Simulation summary

With SevenNet-l3i5 (machine-learned potential), we obtain for CsKPbF₆ [P312, No. 149] a c44 of 7.94 GPa, a Poisson's ratio (Hill) of 0.315, an isotropic aggregate VP of 2.497 km/s, a speed of sound (shear waves, polycrystal) of 1.297 km/s and an elastic Debye temperature θD of 148.1 K.
Calculations on SrPt₂Al [R-3m, No. 166] with PET-MAD-S 1.6 (machine-learned potential) yield a c44 of 22.83 GPa, a Poisson's ratio (Hill) of 0.293, an isotropic aggregate VP of 3.633 km/s, a speed of sound (shear waves, polycrystal) of 1.966 km/s and an elastic Debye temperature θD of 232.6 K.
With PBEsol+D3(BJ)-ATM, we obtain for BaSnN₂ [I-42d, No. 122] a c44 of 41.40 GPa, a Poisson's ratio (Hill) of 0.341, an isotropic aggregate VP of 4.512 km/s, a speed of sound (shear waves, polycrystal) of 2.217 km/s and an elastic Debye temperature θD of 284.9 K.
With PET-OMat-S (machine-learned potential), we obtain for Hf₂ZrAgN [P4/mmm, No. 123] a c44 of 65.65 GPa, a Poisson's ratio (Hill) of 0.289, an isotropic aggregate VP of 4.878 km/s, a speed of sound (shear waves, polycrystal) of 2.658 km/s and an elastic Debye temperature θD of 340.2 K.
Calculations on In₅Ga₂As₇ [R3m, No. 160] with PET-OMAD-S (machine-learned potential) yield a c44 of 22.97 GPa, a Poisson's ratio (Hill) of 0.289, a Vickers hardness (empirical model) of 3.992 GPa, an isotropic aggregate VP of 4.025 km/s, a speed of sound (shear waves, polycrystal) of 2.193 km/s and an elastic Debye temperature θD of 243.6 K.
Calculations on TaNb₂Si₂ [P4/mbm, No. 127] with PET-OMat-S (machine-learned potential) yield a c44 of 124.2 GPa, a highest Γ-point phonon frequency of the simulation cell of 441.7 1/cm, a Poisson's ratio (Hill) of 0.266, an isotropic aggregate VP of 6.240 km/s, a speed of sound (shear waves, polycrystal) of 3.525 km/s and an elastic Debye temperature θD of 463.1 K.
Calculations on LiInP [P-3m1, No. 164] with PET-MAD-S 1.6 (machine-learned potential) yield a c44 of 32.58 GPa, a Poisson's ratio (Hill) of 0.227, an isotropic aggregate VP of 4.875 km/s, a speed of sound (shear waves, polycrystal) of 2.897 km/s and an elastic Debye temperature θD of 346.4 K.
Calculations on Ca2MgO3 [P-3m1] with MACE-MPA-0 (machine-learned potential) yield a c44 of 78.55 GPa, a Poisson's ratio (Hill) of 0.231, an isotropic aggregate VP of 8.008 km/s, a speed of sound (shear waves, polycrystal) of 4.737 km/s and an elastic Debye temperature θD of 671.8 K.
With EAM (force field), we obtain for Ta₄W₂Mo₃ [P-3m1, No. 164] a c44 of 93.91 GPa, a Poisson's ratio (Hill) of 0.312, an isotropic aggregate VP of 4.889 km/s, a speed of sound (shear waves, polycrystal) of 2.555 km/s and an elastic Debye temperature θD of 333.3 K.
With MACE-MPA-0 (machine-learned potential), we obtain for SrCO₃ [R3m, No. 160] a c44 of 18.01 GPa, a Poisson's ratio (Hill) of 0.286, an isotropic aggregate VP of 4.923 km/s, a speed of sound (shear waves, polycrystal) of 2.693 km/s and an elastic Debye temperature θD of 374.0 K. In the lab, SrCO3 (Pnma) shows a longitudinal speed of sound of 5.3 km/s (isotropic average from Brillouin elastic constants) and a transverse speed of sound of 2.8 km/s (isotropic average from Brillouin elastic constants).
Calculations on BeZnSnPbAs₄ [I-4, No. 82] with MACE-MPA-0 (machine-learned potential) yield a c44 of 32.99 GPa, a highest Γ-point phonon frequency of the simulation cell of 513.5 1/cm, a formation energy referenced to the I-4 phases of BeZnSn₂As₄ and BeZnPb₂As₄ of -5.268 meV per atom, a Poisson's ratio (Hill) of 0.315, an isotropic aggregate VP of 3.985 km/s and a speed of sound (shear waves, polycrystal) of 2.070 km/s.
With MACE-MPA-0 (machine-learned potential), we obtain for BaAuIn₅ [P4/mmm, No. 123] a c44 of 17.73 GPa, a Poisson's ratio (Hill) of 0.286, an isotropic aggregate VP of 2.889 km/s, a speed of sound (shear waves, polycrystal) of 1.583 km/s and an elastic Debye temperature θD of 172.8 K.
Calculations on LaPt2Sn [R-3m] with PET-OMAD-S (machine-learned potential) yield a c44 of 19.83 GPa, a Poisson's ratio (Hill) of 0.367, an isotropic aggregate VP of 3.376 km/s, a speed of sound (shear waves, polycrystal) of 1.545 km/s and an elastic Debye temperature θD of 184.6 K.
With PET-OMat-S (machine-learned potential), we obtain for MoZr₂C₃ [P3m1, No. 156] a c44 of 30.72 GPa, a Poisson's ratio (Hill) of 0.399, an isotropic aggregate VP of 5.936 km/s, a speed of sound (shear waves, polycrystal) of 2.437 km/s and an elastic Debye temperature θD of 331.9 K.
Calculations on TaMoRu4Rh2 [P4/mmm] with PET-OMat-S (machine-learned potential) yield a c44 of 187.8 GPa, a Poisson's ratio (Hill) of 0.292, an isotropic aggregate VP of 5.925 km/s, a speed of sound (shear waves, polycrystal) of 3.212 km/s and an elastic Debye temperature θD of 437.4 K.
Calculations on MgScIrCu [F-43m] with PBEsol yield a c44 of 68.67 GPa, a Drude ħω_p (rms average over x, y and z) of 5.382 eV, an orientation-averaged ρλ product of 10.57 10⁻¹⁶ Ω m², a Poisson's ratio (Hill) of 0.352, an isotropic aggregate VP of 4.557 km/s and a speed of sound (shear waves, polycrystal) of 2.176 km/s.
With PET-OMat-S (machine-learned potential), we obtain for V2IrC [R3m] a c44 of 111.0 GPa, a Poisson's ratio (Hill) of 0.278, an isotropic aggregate VP of 6.347 km/s, a speed of sound (shear waves, polycrystal) of 3.522 km/s and an elastic Debye temperature θD of 516.1 K.
Calculations on Na₃LiSe₂ [P-4m2, No. 115] with SevenNet-l3i5+D3(BJ) (machine-learned potential) yield a c44 of 12.77 GPa, a Poisson's ratio (Hill) of 0.279, an isotropic aggregate VP of 4.102 km/s, a speed of sound (shear waves, polycrystal) of 2.273 km/s and an elastic Debye temperature θD of 263.9 K.
With HSE06, we obtain for Zr2WAu [Fm-3m] a c44 of 66.05 GPa, a Poisson's ratio (Hill) of 0.343, an isotropic aggregate VP of 4.421 km/s, a speed of sound (shear waves, polycrystal) of 2.161 km/s and an elastic Debye temperature θD of 270.8 K.
With PBEsol, we obtain for InGa3Sb4 [I-42m] a c44 of 35.01 GPa, a highest Γ-point phonon frequency of the simulation cell of 216.1 1/cm, a Poisson's ratio (Hill) of 0.264, a Vickers hardness (empirical model) of 4.149 GPa, an isotropic aggregate VP of 3.903 km/s and a speed of sound (shear waves, polycrystal) of 2.212 km/s.
With LDA+U, we obtain for Ba₂CuO₂F [R-3m, No. 166] a c44 of 13.18 GPa, a Poisson's ratio (Hill) of 0.392, an isotropic aggregate VP of 3.737 km/s, a speed of sound (shear waves, polycrystal) of 1.573 km/s and an elastic Debye temperature θD of 194.2 K.
With PET-OMat-S (machine-learned potential), we obtain for YGa₂Si₂ [P-3m1, No. 164] a c44 of 55.35 GPa, a Poisson's ratio (Hill) of 0.233, an isotropic aggregate VP of 4.985 km/s, a speed of sound (shear waves, polycrystal) of 2.939 km/s and an elastic Debye temperature θD of 354.4 K.
With AM05, we obtain for Ca₂AuCu [Fm-3m, No. 225] a c44 of 25.92 GPa, a Poisson's ratio (Hill) of 0.300, an isotropic aggregate VP of 3.480 km/s, a speed of sound (shear waves, polycrystal) of 1.860 km/s and an elastic Debye temperature θD of 219.4 K.
Calculations on chalcopyrite AgTlSe2 [I-42d] with PBEsol yield a c44 of 19.03 GPa, a Poisson's ratio (Hill) of 0.381, an isotropic aggregate VP of 3.118 km/s, a speed of sound (shear waves, polycrystal) of 1.368 km/s and an elastic Debye temperature θD of 150.7 K.